Calculations on Cu3Ga2Ti5 (No. 156) with DFT (LDA) (remark: doubtful: it includes the strain energy of another functional's geometry) yield a formation energy of -0.01 eV/atom.
With PET-OMat-S (machine-learned potential), we obtain for AgCa2Ni4Sb3 (No. 115) an atomic volume of 19.4 Å^3/atom.
With HSE06@PBE, we obtain for LaNO2Zr (No. 51) a calculated bandgap energy of 2.54 eV. Experiment gives LaNO2Zr (Pnma) a band gap of 2.8 eV.
With PET-OMat-S (machine-learned potential), we obtain for C5CrHfTi3 (No. 160) a K0 of 247 GPa.
With DFT-HSE06, we obtain for Co2FeInN (No. 123) (remark: doubtful) a Voigt–Reuss–Hill shear modulus of 94.29 GPa, an aggregate Young's modulus Y (VRH) of 241.8 GPa, a c11 of 293.9 GPa, a c12 of 135.5 GPa, a c13 of 105.3 GPa and a c33 of 393.3 GPa.
Calculations on BaIn2O4 (No. 139) with r2SCAN+D3(BJ) yield a calculated bandgap energy of 1.50 eV. Experiment gives BaIn2O4 (monoclinic, P21/c) a band gap of 2.8 eV (powder, diffuse reflectance).
With SevenNet-0 (machine-learned potential), we obtain for AgAl4Au3O8 (No. 166) (remark: without LO-TO splitting) a highest phonon wavenumber at q = 0 (without LO–TO splitting) of 645 cm⁻¹.
Calculations on CrNNb (No. 129) (under uniaxial strain of +1% in the [110] direction) with DFT-HSE06 yield a calculated bandgap energy of 0.00 eV.